NbAu4 (space group C2/m) was studied in DFT (PBEsol), where its density equals 17.25 g/cm³, its nearest-neighbor distance averaged over all atoms equals 2.832 Å, its a-axis lattice constant equals 9.010 Å, its length of lattice vector b equals 4.169 Å, its cell parameter along the c axis equals 6.366 Å and its ∠(a, c) of the conventional cell equals 134.8 °.
η-AuSn4 (space group Ccce) (under biaxial strain of +1.6% in the (001) plane) was studied in DFT (PBEsol), where its mean atomic volume equals 25.3 A^3/atom. As measured, unstrained AuSn4 (Aea2) has a volume of 24.84 Å³/atom (diffraction).